DFT results

According to PBE, Fe3GaBi (R-3m) (+0.8% biaxial strain in the (0001) plane) has a cell parameter a of 5.407 angstrom, a unit-cell edge length c of 18.53 angstrom, a theoretical density of 9.476 g/cm3, a mean nearest-neighbour distance of 2.576 angstrom, a shortest Bi–neighbor distance in the first coordination shell of 2.738 angstrom and a maximum distance from Bi to its first-shell neighbors of 3.551 angstrom.
According to PBE, TaMo2C3 (P-6m2) has a cell parameter a of 2.960 angstrom, a unit-cell edge length c of 17.09 angstrom, a theoretical density of 10.47 g/cm3, a mean nearest-neighbour distance of 2.205 angstrom, a shortest Ta–neighbor distance in the first coordination shell of 2.239 angstrom and a maximum distance from Ta to its first-shell neighbors of 2.288 angstrom.
According to PBE, Hg2ZnS2Se (P3m1) (-3% uniaxial strain parallel to [1-100]) has a cell parameter a of 4.074 angstrom, a unit-cell edge length c of 10.40 angstrom, a theoretical density of 6.628 g/cm3, a mean nearest-neighbour distance of 2.497 angstrom, a shortest S–neighbor distance in the first coordination shell of 2.433 angstrom and a maximum distance from S to its first-shell neighbors of 2.583 angstrom.
When LuNi5 (P6/mmm) is measured, a = 4.832 Å. According to PBE, LuNi5 (P6/mmm) has a cell parameter a of 4.839 angstrom, a unit-cell edge length c of 3.957 angstrom, a theoretical density of 9.694 g/cm3, a mean nearest-neighbour distance of 2.483 angstrom, a shortest Ni–neighbor distance in the first coordination shell of 2.420 angstrom and a maximum distance from Ni to its first-shell neighbors of 2.422 angstrom.
As measured, unstrained Pd2Ge (Fe2P type, P-62m) has a density of 10.69 g/cm³ (X-ray density). As measured, unstrained Pd2Ge (Fe2P type, P-62m) has a = 6.673, c = 3.386 Å. At the PBEsol level, hexagonal Pd2Ge (P-62m) (-1.5% biaxial strain in the (0001) plane) shows a cell parameter a of 6.602 angstrom, a unit-cell edge length c of 3.501 angstrom, a theoretical density of 10.76 g/cm3, a mean nearest-neighbour distance of 2.505 angstrom, a shortest Ge–neighbor distance in the first coordination shell of 2.452 angstrom and a maximum distance from Ge to its first-shell neighbors of 2.681 angstrom.
According to PBE+U, Fe7PbO12 (C2/m) has a cell parameter a of 10.76 angstrom, a lattice parameter b of 7.533 angstrom, a unit-cell edge length c of 7.525 angstrom and an angle β between the conventional lattice vectors a and c of 134.3 deg.
According to PBEsol, ZrNbMo2N4 (P2/m) has a cell parameter a of 5.024 angstrom, a lattice parameter b of 2.898 angstrom, a unit-cell edge length c of 5.766 angstrom, a theoretical density of 8.545 g/cm3, a mean nearest-neighbour distance of 2.182 angstrom and an angle β between the conventional lattice vectors a and c of 90.05 deg.
According to PBE, BaSrTi2O6 (P4/mmm) has a cell parameter a of 5.640 angstrom, a unit-cell edge length c of 3.983 angstrom, a theoretical density of 5.461 g/cm3, a mean nearest-neighbour distance of 2.156 angstrom, a shortest Ti–neighbor distance in the first coordination shell of 1.991 angstrom and a maximum distance from Ti to its first-shell neighbors of 1.994 angstrom.
In the lab, AuTeI (P21/c) shows a = 7.313, b = 7.624, c = 7.255 Å (crystal structure determination, on the paper's own axes). At the PBE+D3(BJ) level, AuTeI (P21/c) shows a cell parameter a of 7.042 angstrom, a lattice parameter b of 7.549 angstrom, a unit-cell edge length c of 7.422 angstrom, a theoretical density of 7.891 g/cm3, a mean nearest-neighbour distance of 2.679 angstrom and an angle β between the conventional lattice vectors a and c of 105.6 deg.
At the PBE level, NaAgClBr (R3m) ((0001) biaxial strain, ε = +1%) shows a cell parameter a of 4.185 angstrom, a unit-cell edge length c of 19.46 angstrom, a theoretical density of 4.156 g/cm3, a mean nearest-neighbour distance of 2.853 angstrom, a shortest Br–neighbor distance in the first coordination shell of 2.870 angstrom and a maximum distance from Br to its first-shell neighbors of 3.043 angstrom.
According to PBE+U, K2VF5 (C2/m) has a cell parameter a of 13.23 angstrom, a lattice parameter b of 5.888 angstrom, a unit-cell edge length c of 7.482 angstrom and an angle β between the conventional lattice vectors a and c of 117.8 deg.
According to PBEsol, HfTiSe4 (P-4m2) (at 6 GPa) has a cell parameter a of 4.401 angstrom, a unit-cell edge length c of 6.362 angstrom, a theoretical density of 7.306 g/cm3, a mean nearest-neighbour distance of 2.568 angstrom, a shortest Se–neighbor distance in the first coordination shell of 2.539 angstrom and a maximum distance from Se to its first-shell neighbors of 3.293 angstrom.
According to PBEsol, W4MoN5 (P-6m2) (+1% biaxial strain in the (0001) plane) has a cell parameter a of 2.874 angstrom, a unit-cell edge length c of 14.26 angstrom, a theoretical density of 14.68 g/cm3, a mean nearest-neighbour distance of 2.177 angstrom, a shortest N–neighbor distance in the first coordination shell of 2.152 angstrom and a maximum distance from N to its first-shell neighbors of 2.215 angstrom.
According to PBEsol, InGaAlN3 (Imm2) has a cell parameter a of 3.256 angstrom, a lattice parameter b of 3.258 angstrom, a unit-cell edge length c of 13.90 angstrom, a theoretical density of 5.712 g/cm3 and a mean nearest-neighbour distance of 1.964 angstrom.
As measured, LiCoO2 (Fd-3m) has a = 8.002 Å (LT, cubic spinel-type). According to PBE+U, LiCoO2 (Fd-3m) has a cell parameter a of 8.043 angstrom.
At the rev-vdW-DF2 level, TiSiTe2 (Pmm2) shows a cell parameter a of 3.722 angstrom, a lattice parameter b of 3.771 angstrom, a unit-cell edge length c of 7.113 angstrom, a theoretical density of 5.508 g/cm3, a mean nearest-neighbour distance of 2.713 angstrom and a shortest Te–neighbor distance in the first coordination shell of 2.710 angstrom.
According to PBEsol, TaVO5 (Pm) has a cell parameter a of 3.786 angstrom, a lattice parameter b of 3.636 angstrom, a unit-cell edge length c of 6.411 angstrom, a theoretical density of 5.999 g/cm3, a mean nearest-neighbour distance of 1.819 angstrom and an angle β between the conventional lattice vectors a and c of 102.0 deg.
At the PBE+U level, Cs3Mn2NiF9 (R-3m) shows a cell parameter a of 6.387 angstrom and a unit-cell edge length c of 23.34 angstrom.
According to r2SCAN, In5AlAs6 (Cm) (-1.5% uniaxial strain parallel to [100]) has a cell parameter a of 22.06 angstrom, a lattice parameter b of 4.272 angstrom, a unit-cell edge length c of 7.415 angstrom, a theoretical density of 5.332 g/cm3, a mean nearest-neighbour distance of 2.570 angstrom and a shortest In–neighbor distance in the first coordination shell of 2.610 angstrom.
According to PBEsol, Mg5CdO6 (C2/m) (-0.75% biaxial strain in the (001) plane) has a cell parameter a of 15.75 angstrom, a lattice parameter b of 3.015 angstrom, a unit-cell edge length c of 5.301 angstrom, a theoretical density of 4.610 g/cm3, a mean nearest-neighbour distance of 2.102 angstrom and a shortest Cd–neighbor distance in the first coordination shell of 2.246 angstrom.
At the PBEsol level, Hf2CoCuSn2 (P3m1) shows a cell parameter a of 4.296 angstrom, a unit-cell edge length c of 6.676 angstrom, a theoretical density of 11.15 g/cm3 and a mean nearest-neighbour distance of 2.612 angstrom.
According to PBE, ZrTa2TiSi4 (Pmm2) (+1.5% uniaxial strain parallel to [010]) has a cell parameter a of 3.598 angstrom, a lattice parameter b of 7.744 angstrom, a unit-cell edge length c of 4.672 angstrom, a theoretical density of 7.822 g/cm3, a mean nearest-neighbour distance of 2.646 angstrom and a shortest Zr–neighbor distance in the first coordination shell of 2.690 angstrom.
When TlS (I4/mcm) is measured, a = 7.77, c = 6.79 Å (TlSe type, normal conditions) and the density is 7.62 g/cm³ (tetragonal). According to r2SCAN, tetragonal TlS (I4/mcm) has a cell parameter a of 7.874 angstrom, a unit-cell edge length c of 6.898 angstrom, a theoretical density of 7.344 g/cm3, a mean nearest-neighbour distance of 2.778 angstrom, a shortest Tl–neighbor distance in the first coordination shell of 2.574 angstrom and a maximum distance from Tl to its first-shell neighbors of 3.449 angstrom.
According to PBEsol, SnSiGe2 (R3m) (+1.2% uniaxial strain parallel to [0001]) has a cell parameter a of 4.108 angstrom, a unit-cell edge length c of 41.03 angstrom, a theoretical density of 4.852 g/cm3, a mean nearest-neighbour distance of 2.486 angstrom, a shortest Sn–neighbor distance in the first coordination shell of 2.581 angstrom and a maximum distance from Sn to its first-shell neighbors of 2.670 angstrom.
At the PBE level, Y2AlN3 (P-3m1) (pressure: 8 GPa) shows a cell parameter a of 3.266 angstrom, a unit-cell edge length c of 7.869 angstrom, a theoretical density of 5.638 g/cm3, a mean nearest-neighbour distance of 2.269 angstrom and an average nearest-neighbor distance at the 6-coordinate Y site of 2.361 angstrom.
In experiments on CoSe (NiAs type, P63/mmc) at ambient pressure, a = 3.629, c = 5.301 Å. In experiments on CoSe (P63/mmc) at ambient pressure, the density is 7.65 g/cm³ (288 to 298 K). According to PBEsol, CoSe (P63/mmc) (at 8 GPa) has a cell parameter a of 3.496 angstrom, a unit-cell edge length c of 5.030 angstrom, a theoretical density of 8.603 g/cm3, a mean nearest-neighbour distance of 2.378 angstrom, a shortest Se–neighbor distance in the first coordination shell of 2.378 angstrom and a maximum distance from Se to its first-shell neighbors of 2.378 angstrom.
In experiments on unstrained SnSe (Pnma), the density is 6.13 g/cm³. At the rVV10 level, SnSe (Cmcm) (-1.5% uniaxial strain parallel to [100]) shows a cell parameter a of 4.259 angstrom, a lattice parameter b of 12.01 angstrom, a unit-cell edge length c of 4.386 angstrom, a theoretical density of 5.854 g/cm3, a mean nearest-neighbour distance of 2.771 angstrom and a shortest Se–neighbor distance in the first coordination shell of 2.771 angstrom.
According to PBEsol, LaRu3SiSb (P-6m2) (+1.6% uniaxial strain along [1-100]) has a cell parameter a of 5.806 angstrom, a unit-cell edge length c of 3.776 angstrom, a theoretical density of 9.010 g/cm3, a mean nearest-neighbour distance of 2.616 angstrom, a shortest Si–neighbor distance in the first coordination shell of 2.446 angstrom and a maximum distance from Si to its first-shell neighbors of 2.464 angstrom.
According to PBEsol, Mg4Se3Te (P3m1) (+0.8% uniaxial strain parallel to [1-100]) has a cell parameter a of 4.326 angstrom, a unit-cell edge length c of 13.84 angstrom, a theoretical density of 3.438 g/cm3, a mean nearest-neighbour distance of 2.596 angstrom, a shortest Mg–neighbor distance in the first coordination shell of 2.574 angstrom and a maximum distance from Mg to its first-shell neighbors of 2.797 angstrom.
According to r2SCAN, Fe4InAlB4 (Cmmm) (remark: not the ground state) has a cell parameter a of 2.938 angstrom, a lattice parameter b of 11.39 angstrom, a unit-cell edge length c of 5.819 angstrom, a theoretical density of 6.965 g/cm3 and a mean nearest-neighbour distance of 2.021 angstrom.
At the PBE level, La2ZnSnO6 (R-3) shows a cell parameter a of 5.808 angstrom, a unit-cell edge length c of 13.84 angstrom, a theoretical density of 6.874 g/cm3 and a mean nearest-neighbour distance of 2.144 angstrom.
At the PBEsol level, L11 NiCu (R-3m) shows a cell parameter a of 2.477 angstrom, a unit-cell edge length c of 12.23 angstrom, a theoretical density of 9.368 g/cm3, a mean nearest-neighbour distance of 2.477 angstrom, a shortest Ni–neighbor distance in the first coordination shell of 2.477 angstrom and a maximum distance from Ni to its first-shell neighbors of 2.490 angstrom.